[PBEsol] VZr2As2 (space group P4/nmm): magnetic moment per atom = 0.00 μ_B/atom
[r2SCAN] (110)-oriented B2 RhSc surface (space group Pm-3m): work function Φ = 3.99 eV
[HSE06] BiRhZr (space group F-43m): calculated bandgap energy = 1.35 eV
[r2SCAN] Al2CuMg (space group Cmcm): magnetic moment per atom = 0.00 μ_B/atom
[r2SCAN] Ru2TbSi2 (space group I4/mmm): volume per atom = 16.6 Å^3/atom [measured: volume = 16.22 Å³/atom (diffraction)]
[r2SCAN] Li3AlSe3 (space group P3m1): calculated smallest direct gap = 1.61 eV
[HSE06] Ti2CaO4Cl2 (space group I4/mmm): calculated smallest direct gap = 2.88 eV
[PBE] InMgLu (space group P-62m): mass density = 7.07 g cm⁻³, energy relative to competing phases = -65 meV atom⁻¹, cohesive energy per atom = 2.98 eV per atom, Fermi-level density of states = 0.16 per eV per atom
[r2SCAN] ZnPt3 (space group P2/m): mass density = 18.26 g cm⁻³, energy relative to competing phases = 38 meV atom⁻¹, cohesive energy per atom = 4.95 eV per atom, Fermi-level density of states = 0.76 per eV per atom
[PBEsol, harmonic] cubic SnCs2Br6: lowest non-acoustic phonon frequency at Γ using the PBEsol functional (negative values denote imaginary modes) = 30 cm^-1, GGA-PBEsol frequency of the top Gamma-point phonon excluding the LO shift = 206 cm^-1, min ω_ph(q) over cell-doubling q (PBEsol, < 0 if imaginary) = 21 cm^-1, most negative imaginary-mode wavenumber calculated with the PBEsol functional (0 if none) = 0 cm^-1, maximum phonon frequency (PBEsol) = 224 cm^-1, mean vibrational frequency calculated with the PBEsol functional = 87 cm^-1 [measured: highest zone-centre phonon = 222 cm⁻¹ (298 K, nu3 (t1u) mode)]
[r2SCAN] UAsS (space group P4/nmm) (remark: the magnetic order is undecided): magnetic moment per atom = 0.90 μ_B/atom [measured: saturation moment per atom = 0.39 μB (4.2 K, spontaneous moment from easy-axis magnetisation)]
[r2SCAN] Na2NiH6 (space group Fm-3m): volume per atom = 9.7 Å^3/atom